Ba2 Eu1 O6 Sb1 [Fm-3m]; revPBE; volume: 16.2 Å³/atom; vs measured: volume 15.29 Å³/atom (diffraction)
bcc niobium; HSE06+D3 (remark: from a calculation that gave no moduli); elastic constant C11: 288 GPa; elastic constant C12: 153 GPa; elastic constant C13: 153 GPa; elastic constant C33: 288 GPa; vs measured: C11 247 GPa (single crystal, 300 K), C12 129 GPa (bcc)
delafossite LaCuO2; HSEsol (remark: without LO-TO splitting); highest zone-center phonon frequency: 664 cm-1; vs measured: highest zone-centre phonon 652 cm⁻¹ (3-layer polytype, powder, Raman)
KCN [Pmmn]; BLYP; volume: 24.5 Å³/atom